Computed values

Task: estimate the PET-MAD-S 1.6+D3(BJ) (machine-learned potential) result for Ir3Rb2CsS6 (space group Cm) ((001)-plane biaxial strain: +2%).
Answer: V/N 21.8 Å3/atom

Q: What does HISS give for Al7As5Sb2 (space group R3m) (1.5 GPa)?
A: The theoretical band gap is 1.25 eV.

Q: What does r²SCAN give for Mg3BN3 (space group P63/m)?
A: The V/N is 10.1 Å3/atom.
Experiment gives Mg3BN3 (P63/mmc) a volume of 12.46 Å³/atom (diffraction).

Q: What does r²SCAN give for HfGeO4 (space group I41/a) ((001)-plane biaxial strain: -1.2%)?
A: The V/N is 10.2 Å3/atom.
Experimentally, unstrained HfGeO4 (I41/a) has a volume of 10.34 Å³/atom (diffraction).

Task: estimate the PBEsol result for TaFeO4 (space group F222).
Answer: ω_max(Γ) of the simulation cell 930.0 cm^-1 and largest local magnetic moment (spin contribution) 3.622 μ_B
Experiment gives TaFeO4 (P42/mnm) an ordered moment of 2.96 μB (for Fe, 77 K).

Q: What does rMS-RPBEl give for GaAl2N3 (space group P-3m1) (+3.6% shear strain between [0001] and [1-100])?
A: The strain energy Es is 5.412 meV per atom and the τ is 5.219 GPa.

Task: estimate the PET-OMAD-S (machine-learned potential) result for Zn5Be2S4Se3 (space group R3m).
Answer: bulk modulus B 74 GPa

Task: estimate the PBEsol result for GaInBP3 (space group P3m1) (uniaxial strain ε = -3% along [0001]).
Answer: strain energy Es 10.50 meV per atom and uniaxial stress (tension positive) -5.881 GPa